Calculations on YScIn2N4 (P4mm, #99) with TM yield a calculated energy band gap of 0.68 eV.
Calculations on SrIrIn2 (Cmcm) with r2SCAN+rVV10 yield a calculated energy band gap of 0.00 eV.
With DFT-PBEsol, we obtain for CaScS2 (P63/mmc, #194) a calculated energy band gap of 0.00 eV.
Calculations on Hf2PtSe3Te3 (Cm, #8) (-2% uniaxial strain along [010]) with r2SCAN+D3(BJ) yield a calculated energy band gap of 0.37 eV.
With HSE03, we obtain for Ta2CTe2 (R-3m, #166) (on the lattice of Ta2CSe2) a calculated energy band gap of 0.00 eV.
Calculations on Ba2Al3InSe4Te4 (Pm) with DFT-PBEsol yield a calculated energy band gap of 1.75 eV.
Calculations on LaPd2Al3 (P6/mmm) with WC yield a calculated energy band gap of 0.00 eV. In the lab, it shows a band gap of 0 eV (a metal, no gap).
With RS-DDH, we obtain for ordered Mg0.5Zn0.5Se (Pmn21, #31) a calculated energy band gap of 3.25 eV.
Calculations on Ba2Bi2O2Te3 (C2/m) with MS0 yield a calculated energy band gap of 1.22 eV.
Calculations on BaPdAgIn (R3m, #160) with HISS+SOC yield a calculated energy band gap of 0.00 eV.
With B3PW91, we obtain for BaHfN2 (P4/nmm, #129) a calculated energy band gap of 2.67 eV. Measurements on it find a band gap of 2.17 eV (polycrystal, optical absorption edge).
Calculations on Ga4NP2Bi (Pmm2, #25) with N12 yield a calculated energy band gap of 0.00 eV.
Calculations on ordered Hg0.25Zn0.75S (P-43m, #215) with DD-r2SCANH yield a calculated energy band gap of 2.61 eV.
Calculations on SrCaCl2Br2 (P-1, #2) with TASK yield a calculated energy band gap of 7.15 eV.
With hybrid DFT (HSE06), we obtain for Rb4HCl2Br (P2/m, #10) (+0.5% uniaxial strain along [100]) a calculated energy band gap of 4.43 eV.
With hybrid DFT (HSE06), we obtain for LaPdGeC (P4/nmm) a calculated energy band gap of 0.00 eV.
Calculations on TaAl2F8 (C2/m) with hybrid DFT (HSE06) (remark: doubtful: a missing or small moment may come from starting with too little spin, or none) yield a calculated energy band gap of 0.00 eV.
With evGW@r2SCAN, we obtain for TlHfS2Cl (P21/m, #11) (-1.5% uniaxial strain along [010]) a calculated energy band gap of 2.96 eV.
With mBEEF, we obtain for RhPtAl2 (Cmmm) a calculated energy band gap of 0.00 eV.
With hybrid DFT (HSE06), we obtain for B1 CdS (-1% biaxial strain in the (001) plane) a calculated energy band gap of 0.89 eV. Experimentally, unstrained CdS (wurtzite, P63mc) has a band gap of 2.45 eV (direct).
With hybrid DFT (HSE06), we obtain for Na2AsPS4 (P1, #1) (+2% uniaxial strain along [001], other dimensions held) a calculated energy band gap of 2.41 eV.
With QSGW, we obtain for Sr2BiSbO6 (R-3, #148) a calculated energy band gap of 4.41 eV.
With evGW@r2SCAN, we obtain for Tl3VO4 (Imm2, #44) (-1.5% uniaxial strain along [100]) (remark: doubtful: the step to a band edge, which was taken from another method's bands, may not hold here) a calculated energy band gap of 3.89 eV.
Calculations on ordered Mg0.4Cd0.6Se (I-4m2, #119) (+1% biaxial strain in the (001) plane) with r2SCAN+rVV10 yield a calculated energy band gap of 1.79 eV.